DFT results

Task: estimate the HSE06@PBE result for K4 Sn1 Te4 (space group P-43m).
Answer: calculated smallest direct gap 1.569 eV

Task: estimate the HSE06@PBE result for Bi1 O6 Sr2 Ta1 (space group I4/m).
Answer: calculated smallest direct gap 3.900 eV

Q: What does HSE06@PBE give for paraelectric SnPSe3 (fixed SnPS3 cell)?
A: The calculated smallest direct gap is 2.023 eV.
As measured, unstrained SnPSe3 (P21/c) has a band gap of 1.73 eV (single crystal).

Task: estimate the HSE06@PBE result for Se (space group P21/c) ((001) plane strained biaxially by -1%).
Answer: calculated smallest direct gap 1.930 eV
In the lab, unstrained Se (β, P21/c) shows a band gap of 1.74 eV.

Q: What does SCAN give for a two-dimensional structure of Pt1 Se4 Sn1 (fixed SnPtS4 cell)?
A: The calculated smallest direct gap is 1.348 eV.

Task: estimate the GGA-PBE result for La1 Lu1 O3 (space group P63/mmc).
Answer: calculated smallest direct gap 3.234 eV
When La1 Lu1 O3 (Pnma) is measured, the optical gap is 5.6 eV (at an unstated temperature, on a single crystal).

Task: estimate the revTPSS result for 2H-SiC (space group P63mc) (+1.6% biaxial strain in the (10-10) plane, other dimensions held).
Answer: calculated smallest direct gap 3.820 eV
Measurements on unstrained SiC (cubic, F-43m) find a smallest direct gap of 6.0 eV (300 K).

Task: estimate the rev-vdW-DF2 result for B2 In1 N3 (space group Fmm2).
Answer: calculated smallest direct gap 2.998 eV

Q: What does HSE06@PBE give for Li3TaNb2O9 (space group Cmmm)?
A: The calculated smallest direct gap is 3.985 eV.

Q: What does DFT-LDA give for Cl4 Hf1 (space group P2/c)?
A: The calculated smallest direct gap is 3.873 eV.

Task: estimate the GW (G0W0@PBE) result for alpha-Al2O3 (space group R-3c) (-1.2% biaxial strain in the (0001) plane).
Answer: calculated smallest direct gap 8.827 eV
Measurements on unstrained Al2O3 (α (sapphire), R-3c) find a band gap of 8.8 eV.

Task: estimate the HSE06@PBE result for O6 Sn1 Sr2 Zr1 (space group I4/m) ((100) plane strained biaxially by +1.5%).
Answer: calculated smallest direct gap 5.838 eV

Task: estimate the HSE06@PBE result for a two-dimensional structure of As2 Te3.
Answer: calculated smallest direct gap 1.535 eV

Q: What does r2SCAN meta-GGA give for hexagonal K3Sb?
A: The calculated smallest direct gap is 0.822 eV.
As measured, it has a band gap of 1.1 eV (hexagonal, n-type photocathode).

Task: estimate the TPSS result for Ge1 O8 Si1 Ti2 (space group Immm) ((001) plane strained biaxially by +1.5%).
Answer: calculated smallest direct gap 1.245 eV

Task: estimate the HSE06@PBE result for defect chalcopyrite ZnGa2Se4 (space group I-4) (+2% biaxial strain in the (001) plane).
Answer: calculated smallest direct gap 2.112 eV
When unstrained ZnGa2Se4 (defect chalcopyrite, I-4) is measured, the band gap is 2.2 eV (298 K, approximate).

Task: estimate the HSE06@PBE result for Mg1 S6 Zn5 (space group Cm).
Answer: calculated smallest direct gap 3.325 eV

Task: estimate the GW (G0W0@PBE) result for cubic HfO2.
Answer: calculated smallest direct gap 5.405 eV
Experimentally, HfO2 (phase not stated) has a smallest direct gap of 5.9 eV.

Q: What does HSE06@PBE give for Cd4Te3Se (space group P-43m) (+3% biaxial strain in the (111) plane, other dimensions held)?
A: The calculated smallest direct gap is 1.151 eV.

Q: What does r2SCAN0 give for Hf2 N4 Si1 (space group Fd-3m)?
A: The calculated smallest direct gap is 1.014 eV.

Q: What does HSE06 hybrid DFT give for TeCl2 (space group P42/mnm)?
A: The calculated smallest direct gap is 1.692 eV.

Task: estimate the GGA-PBEsol result for Sc2InGaS6 (space group P-6m2).
Answer: calculated smallest direct gap 0.177 eV

Q: What does rev-vdW-DF2 give for Mg1 O2 Pb1 (space group P4mm) (fixed MgSnO2 cell)?
A: The calculated smallest direct gap is 2.123 eV.

Q: What does GW (G0W0@PBE) give for PbF2 (space group Fm-3m)?
A: The calculated smallest direct gap is 6.447 eV.
As measured, it has a band gap of 5.84 eV (298 K, reflectance).

Task: estimate the HSEsol result for Ge2 Sb2 Se5 (space group Cm).
Answer: calculated smallest direct gap 0.377 eV

Task: estimate the DFT-LDA result for Ga2 S1 Se1 (space group P-3m1).
Answer: calculated smallest direct gap 0.968 eV

Q: What does HSE06@PBE give for H5 K3 Zn1 (space group I4/mcm) ((001) plane strained biaxially by +0.75%)?
A: The calculated smallest direct gap is 4.849 eV.

Q: What does DFT-LDA give for Cl2 Cs1 I1 (space group R-3m)?
A: The calculated smallest direct gap is 2.379 eV.

Task: estimate the HSE06@PBE result for Br3 K4 P3 (space group Cm).
Answer: calculated smallest direct gap 2.668 eV

Task: estimate the GGA-PBE result for Au2ClBr (space group I41md) (-3.6% biaxial strain in the (001) plane).
Answer: calculated smallest direct gap 2.093 eV

Q: What does PBE0 give for Mg2 O3 Zn1 (space group P-3m1) (ε_[0001] = -3.6%, uniaxial)?
A: The calculated smallest direct gap is 5.736 eV.

Task: estimate the HSE06 hybrid DFT result for alpha-quartz GeO2 (space group P3221).
Answer: calculated smallest direct gap 5.187 eV
Experiment gives it a band gap of 6.6 eV (hexagonal, quartz type).